Calculated properties

InGaScAlO6 (space group Cm) by PBE -> volume 12.1 Å³/atom
WSSe (space group R3m), atomically thin sheet, 1L by PET-OMat-S+D3(BJ) (machine-learned potential) -> cleavage energy 0.55 J/m2
Na2AuSn (space group F-43m), neutral antisite Au on the Na sublattice (AuNa) (next to 4 Na and 4 Sn), 32 atoms per supercell, pure elements as reference by r2SCAN (remark: doubtful: it includes the strain energy of another functional's geometry) -> defect formation energy -0.13 eV
GdH3O3 (space group P63/m), (0001) surface, 7.2 Å film by PBE -> surface energy 0.47 J/m2
Ga3AlO6 (space group Cm), neutral O interstitial, 30-atom cell by PBEsol -> largest shift of a host atom 0.632 Å
Fe3Ge (space group Pm-3m) by MACE-MPA-0 (machine-learned potential) -> volume 12.2 Å³/atom; vs observed: Fe3Ge (P63/mmc): volume 12.21 Å³/atom (diffraction)
(11-20) CaFI surface (space group P63/mmc), 11.0 Å slab by HSE06@PBE -> calculated band gap 4.72 eV
PbSnSSe (space group Pmm2), neutral S vacancy, 32-atom cell by optB88-vdW -> calculated gap between filled and empty levels 0.000 eV
V6HgGe (space group Pm-3), neutral antisite Ge on the Hg sublattice (Ge(Hg)), simulation box of 32 atoms by PBEsol -> mean outward shift of the defect site's first shell of neighbours -0.073 Å, largest shift of a host atom 0.079 Å
(010) HfNbAl6 surface (space group C2/m), 3.9 Å slab by PBE -> surface energy 1.84 J/m2
HfTiTaN3 (space group P3m1), (11-20) surface, 6.1 Å film by LDA -> density of states within about 0.2 eV of the Fermi level 0.556 states/eV per atom
HfZrNb2O8 (space group I-42m) by PBEsol -> energy of formation -3.01 eV/atom
(010) ordered MoAs0.5P0.5 surface (space group Pmc21), 12.8 Å slab by LDA -> work function 3.82 eV
Sn3CGe2 (space group P3m1), neutral vacancy on the Ge sublattice (VGe) (site 2 of 2), simulation box of 24 atoms by PBEsol -> mean outward shift of the defect site's first shell of neighbours -0.441 Å, largest shift of a host atom 0.500 Å
layered hexagonal aluminum nitride (space group P63/mmc), N-site O (ON), 1 of 24 replaced by HSE06 (remark: doubtful) -> net spin moment of the cell 0.000 μB, largest spin moment on one atom 0.000 μB
HfSeTe (space group P3m1), neutral interstitial O (O(i)), 27 atoms per supercell, pure elements as reference by SevenNet-l3i5 (machine-learned potential) (remark: doubtful: it includes the strain energy of another functional's geometry) -> defect formation energy -1.51 eV